Mo<sub>2</sub>Pt<sub>6</sub>W in #12 (-2.4% uniaxial strain along [001]) was studied in LDA, where its D(E) averaged from about 0.2 eV below to about 0.2 eV above E<sub>F</sub> equals 0.559 states/eV per atom.

CoTeO3F in P21/c was studied in PBE+U, where its largest on-site spin moment equals 3.100 μB.

MgCdZn2O4 in R3m (+1.5% biaxial strain in the (0001) plane) was studied in PBE, where its theoretical minimum direct band gap equals 0.547 eV.

Ba<sub>3</sub>CaCo<sub>2</sub>O<sub>6</sub> in #8 was studied in PBE+U, where its largest on-site spin moment equals 2.550 μB.

indium phosphide (-2.25% uniaxial strain along [110], other dimensions held) was studied in GFN1-xTB (tight binding), where its energy relative to the unstrained structure equals 4.609 meV per atom and its uniaxial stress (tension positive) equals -2.508 GPa.

Ba<sub>2</sub>O<sub>6</sub>RuV in #123 was studied in PBE, where its lattice constant a equals 4.033 Å, its unit-cell parameter c equals 7.873 Å, its D<sub>calc</sub> equals 6.777 g/cc, its average nearest-neighbor distance equals 2.133 Å, its minimum first-shell distance around O equals 1.873 Å and its maximum first-shell O–neighbour separation r<sub>max</sub> equals 2.064 Å.

AlAs<sub>4</sub>B<sub>3</sub> in #12 was studied in r2SCAN+D3(BJ), where its cell volume per atom equals 15.7 Å3/atom.

Within PBE, PbSnSe2 in R-3m (+3.6% uniaxial strain along [11-20]) is found to have a theoretical bandgap energy of 0.00 eV.

Within r2SCAN+D3(BJ), tellurium dibromide in #136 (at 2 GPa) is found to have a cell volume per atom of 36.4 Å3/atom.

In experiments on unstrained Na2O4Os (hexagonal, P-62m), a = 9.613, c = 3.157 Å (powder, 300 K, synchrotron XRD). Within PBE, Na<sub>2</sub>O<sub>4</sub>Os in #189 (-1.2% biaxial strain in the (0001) plane) is found to have a lattice constant a of 9.580 Å, a unit-cell parameter c of 3.211 Å, a D<sub>calc</sub> of 5.861 g/cc, an average nearest-neighbor distance of 2.038 Å, a minimum first-shell distance around Na of 2.275 Å and a maximum first-shell Na–neighbour separation r<sub>max</sub> of 2.798 Å.

A freestanding sheet of Bi<sub>3</sub>P<sub>4</sub> (on the lattice of Bi3Se4) was studied in LDA, where its D(E) averaged from about 0.2 eV below to about 0.2 eV above E<sub>F</sub> equals 0.845 states/eV per atom.

CoNi3Si8 in Pm-3m (-1.5% biaxial strain in the (111) plane) was studied in PBE, where its cell volume per atom equals 12.9 Å3/atom.